Simulation summary

tetragonal Hf3Ga2 (P4/mbm, tetragonal), +3% biaxial strain parallel to (001), zero out-of-plane strain by HISS → calculated band-gap energy 0.00 eV
orthorhombic Pd2Cu7Sn3 (Imm2, orthorhombic) by DFT-LDA (remark: doubtful: it includes the strain energy of another functional's geometry) → formation energy from the elements -0.09 eV atom⁻¹
tetragonal ordered Ba0.75Sr0.25Mg (P4/mmm, tetragonal), +1.5% uniaxial strain parallel to [001] by DFT-LDA (remark: doubtful) → total energy per atom referenced to zero strain 0.372 meV per atom
tetragonal HfTiC (P4/nmm, tetragonal) by GGA-PBEsol → cell volume per atom 12.6 Å³ per atom
trigonal Mg3Zn3Se5Te (P3m1, trigonal) by HSEsol → calculated minimum direct band gap 1.722 eV
rhombohedral Pb4SnSe3Te2 (R-3m, rhombohedral) by GFN1-xTB (tight binding) → lowest zone-centre optic mode frequency (negative when imaginary) 34.44 cm⁻¹
monoclinic CuS (C2/c, monoclinic) by GGA-PBEsol → B0 56 GPa
TiNBr (R-3m), +1.5% biaxial strain in the (0001) plane, other dimensions held by evGW0@r2SCAN → calculated band-gap energy 1.97 eV
monoclinic C6H6IP (P2_1/m, monoclinic), pressurized to 2 GPa by r2SCAN+D3(BJ)-ATM → cell volume per atom 11.5 Å³ per atom
tetragonal La2Pd4P3 (I-4m2, tetragonal) by MACE-MPA-0 (machine-learned potential) → cell volume per atom 19.1 Å³ per atom
tetragonal ordered Cs0.5Rb0.5CaSb (P4mm, tetragonal), keeping the CsRbCa2Bi2 lattice by DFT-LDA → calculated minimum direct band gap 1.367 eV
tetragonal LuSb2O4Cl (P4/mmm, tetragonal) by SevenNet-l3i5 (machine-learned potential) → modulus of rigidity (Hill average) 39.37 GPa, Hill-averaged Young's modulus 101.9 GPa, elastic modulus C11 186.1 GPa, elastic modulus C12 108.2 GPa, elastic modulus C13 35.20 GPa, elastic modulus C33 92.64 GPa
trigonal InAl2P2As (P3m1, trigonal) by MVS → hole eff. mass (directional harmonic avg.) 0.379 mₑ
tetragonal Zr2PdNi3In2 (P-4m2, tetragonal) by vdW-DF3-opt1 → calculated band-gap energy 0.00 eV
monoclinic ZnPb2S2Se (C2, monoclinic) by r2SCAN0 → cell volume per atom 25.3 Å³ per atom
Y2Pt3Pd3 (Pmmm), +3% biaxial strain in the (001) plane by HSE06 hybrid DFT → N(E) within ~0.2 eV of EF 0.328 states/eV per atom
rhombohedral Ba2SrCu3As3 (R32, rhombohedral) by r2SCAN+D3(BJ)-ATM → cell volume per atom 23.8 Å³ per atom
beta-Y2NCl3, +2.4% uniaxial strain parallel to [010] by HSE06 hybrid DFT → calculated band-gap energy 3.11 eV
trigonal TlCdCrI6 (P312, trigonal) by vdW-DF2 → electron band mass 0.73 mₑ
tetragonal Li2ZnGeTe4 (I-42m, tetragonal) by SevenNet-l3i5 (machine-learned potential) → B0 27 GPa
Ca2CrSbO6 (C2/m) by MACE-MPA-0+D3(BJ) (machine-learned potential) → B0 163 GPa
cubic BaZrO3 (Pm-3m, cubic), keeping the BaNpO3 lattice by HSE06 hybrid DFT → calculated minimum direct band gap 4.650 eV [observed: unstrained BaZrO3 (cubic perovskite, Pm-3m): smallest direct gap = 4.89 eV (UV-visible transmittance)]
wurtzite CdS, +2% biaxial strain parallel to (10-10), zero out-of-plane strain by Stillinger-Weber (force field) → total energy per atom referenced to zero strain 9.076 meV per atom, average in-plane stress (σxx + σyy)/2 (tensile > 0) 2.797 GPa
monoclinic Sn2MnTe4 (C2/m, monoclinic), up-up-down spin configuration by DFT-LDA → N(E) within ~0.4 eV of EF 0.505 states/eV per atom, electron spin polarization in an energy window around EF 1.41 %, max. atomic spin moment ms 3.376 μ_B, energy relative to the ferromagnetically initialized state -18.45 meV per Mn atom
hexagonal Sc3P2Bi (P6_3/mmc, hexagonal) by WC (remark: doubtful: it includes the strain energy of another functional's geometry) → formation energy from the elements -1.33 eV atom⁻¹
monoclinic PbZnSe2 (C2/m, monoclinic) by PET-MAD-S 1.6 (machine-learned potential) → cell volume per atom 24.4 Å³ per atom
MgS2 (Pa-3) by DFT-LDA → electron band mass 0.68 mₑ
cubic PuIn3 (Pm-3m, cubic) by HSE06 hybrid DFT (remark: doubtful: the result may have an error that comes from the set-up or the analysis) → max. atomic spin moment ms 5.257 μ_B
Li7SbO6 (R3) by r2SCAN meta-GGA (remark: doubtful) → hole eff. mass (directional harmonic avg.) 4.681 mₑ
TaNb2S3Se3 (P3m1) by DFT-LDA → calculated band-gap energy 0.00 eV
orthorhombic La2NiCuSi4 (Amm2, orthorhombic), biaxially strained by -1.2% in the (001) plane by MACE-MPA-0 (machine-learned potential) → cell volume per atom 18.2 Å³ per atom
Cs2NiF5 (P4/mmm) by MS1 → magnetic moment per atom 0.00 μ_B/atom